- PuIn2 [Fd-3m]: MACE-MPA-0 (machine-learned potential) average volume per atom 25.7 Å³ per atom
- NpN [P63mc]: DFT (PBEsol) density 11.88 g/cm^3, average nearest-neighbour interatomic distance 2.244 Å, unit cell dimension a 3.698 Å, c lattice constant 5.925 Å, minimum nearest-neighbour distance for Np 2.244 Å; vs experimental value: NpN (cubic, Fm-3m): density = 14.19 g/cm³
- thiourea (CH4N2S) phase VI: DFT-LDA computed band-gap energy 3.15 eV
- PtSn2Ta2S10 [P-3m1]: HSE06+D3(BJ) N(E) within ~0.4 eV of EF 0.189 states/eV per atom
- tetragonal Mo2B, -0.5% isotropic strain within the (001) plane: r2SCAN meta-GGA average volume per atom 12.1 Å³ per atom; vs experimental value: unstrained Mo2B (I4/mcm): volume = 12.15 Å³/atom (diffraction)
- Sn3Si [Imm2], external pressure of 1 GPa: SOGGA average volume per atom 29.7 Å³ per atom
- monoclinic AlNbO4 [C2/m]: r2SCAN meta-GGA (remark: doubtful) hole conductivity effective mass (directional harmonic mean) 2.930 mₑ
- Li4CoN2 [Immm]: r2SCAN meta-GGA (remark: doubtful: two programs disagree under PBEsol) maximum atom-resolved spin moment 2.224 μB